| compound | symmetry | system | functional | remark | result | measured |
|---|---|---|---|---|---|---|
| Mg3HgO4 | Pmmm | - | DFT (PBEsol) | doubtful: the gap is so narrow that the bands may be crossed or inverted | theoretical smallest valence-to-conduction band gap at the same k-point 1.290 eV | - |
| cadmium indium nitride (Cd2InN) | R-3m | lattice parameters set to Mg2InN values | DFT (PBEsol) | - | density of states within about 0.2 eV of the Fermi energy 0.412 states/eV per atom; average band velocity magnitude at E_F 4.730 10⁵ m/s; orientationally averaged unscreened plasma frequency 5.309 eV; in-plane Drude plasma frequency 5.960 eV; mean ρ_0 × λ over crystal directions 14.17 10⁻¹⁶ Ω m²; in-plane ρλ product 11.64 10⁻¹⁶ Ω m² | - |
| Ga7AlAs7Sb | R3m | - | PET-MAD-S 1.6+D3(BJ) (machine-learned potential) | - | Hill-averaged shear modulus G_H 39.33 GPa; Hill Young's modulus E_H 97.96 GPa; elastic tensor component C11 122.6 GPa; elastic tensor component C12 38.21 GPa; elastic tensor component C13 30.42 GPa; elastic tensor component C33 134.1 GPa | - |
| LaNbO4 | I41/a | +3% uniaxial strain along [001], other dimensions held | HSE06 hybrid DFT | - | theoretical smallest valence-to-conduction band gap at the same k-point 5.854 eV | unstrained LaNbO4 (monoclinic fergusonite, C2/c): band gap 4.35 eV (powder, UV-vis diffuse reflectance) |
| sodium thallium indium iodide (Na2TlInI4) | P2/m | - | DFT (PBEsol) | - | transverse elastic wave velocity in the polycrystal 1.219 km/s; elastic-constant Debye temperature T_D 122.2 K | - |
| Ag4Li2InGa intermetallic | P4/mmm | - | r2SCAN meta-GGA | - | theoretical energy band gap 0.00 eV | - |
| HfZrB4 | Pmma | 2 + 2 superlattice | r2SCAN meta-GGA | - | V/N 10.1 Å³ per atom | - |
| MnAl intermetallic | P4/mmm | pressure: 15 GPa | PBEsol+DMFT | - | maximum long-time d-shell magnetic moment in the paramagnetic phase 1.677 μ_B; largest equal-time local magnetic moment of any d shell 2.389 μ_B; ratio of the quasiparticle effective mass to the band mass 3.601 | - |